Calculated properties

Ga3S2Se in C2/m, ε_biax = +1.6% in the (010) plane, all other strains zero by HSE06@PBE -> computed minimum vertical band gap 1.940 eV
BiO2SbTe2 in Cmmm, P = 3 GPa by optB88-vdW -> electronic density of states near the Fermi level (within about 0.2 eV) 0.351 states/eV per atom
MgPb2S2Se in P-3m1, biaxially strained by +3% in the (0001) plane by PBE -> lowest optical-branch frequency at the BZ center (negative for an imaginary mode) 46.00 cm^-1
FeNi in Pm-3m by PET-OMat-S (machine-learned potential) -> atomic volume 11.4 Å3/atom [observed: FeNi (P4/mmm): volume 11.49 Å³/atom (diffraction)]
MgCo6Ga6 in P6/mmm by PBEsol (remark: doubtful) -> net magnetic moment μ 0.26 Bohr magnetons per atom
CNZr2 in Fmmm by LDA -> E_form -1.75 eV atom⁻¹
TiReSe4 in P21/m by PBE+D3(BJ) -> E_form -0.68 eV atom⁻¹
rutile MgF2 in P42/mnm by PBEsol -> theoretical density 3.165 g/cm3, mean nearest-neighbor separation 1.984 Å, cell parameter a 4.626 Å, lattice parameter c 3.055 Å, average nearest-neighbor distance at the 6-coordinate Mg site 1.993 Å [observed: density 3.18 g/cm³ (sellaite), a = 4.64, c = 3.06 Å (rutile)]
ordered CdS0.75Se0.25 in R-3m by PBEsol -> theoretical density 6.391 g/cm3, mean nearest-neighbor separation 2.717 Å, cell parameter a 3.854 Å, lattice parameter c 37.86 Å, average nearest-neighbor distance at the 6-coordinate Cd site 2.728 Å
indium monochloride (InCl), ultrathin sheet, with the lattice vectors of InBr by HSE06@PBE -> computed minimum vertical band gap 3.632 eV
Co7Mn in P4/mmm by PBEsol -> cell parameter a 3.452 Å, lattice parameter c 6.907 Å, theoretical density 9.429 g/cm3, mean nearest-neighbor separation 2.438 Å, shortest bond length from Mn to its first coordination sphere 2.441 Å, longest center-to-vertex distance in the Mn coordination polyhedron 2.447 Å
ClGePSn, ultrathin sheet, biaxial strain ε∥ = +0.75% by PBE -> electron affinity 4.36 eV
ordered InP0.5As0.5 in R3m by PBE -> atomic volume 28.0 Å3/atom
common salt (NaCl) in P6_3/mmc, initial space group P-62m by PBE0@PBE -> computed Eg 6.43 eV [observed: NaCl (NaCl type, Fm-3m): band gap 8.5 eV]
2H-SiC in P63mc, +1.5% biaxial strain in the (0001) plane by PBE -> computed minimum vertical band gap 3.747 eV [observed: unstrained SiC (3C, F-43m): smallest direct gap 6.0 eV (298 K)]
orthorhombic NiGe in Pnma, +1% uniaxial strain along [010] by PBE -> longest center-to-vertex distance in the Ni coordination polyhedron 2.833 Å, mean transverse normal strain -0.352 %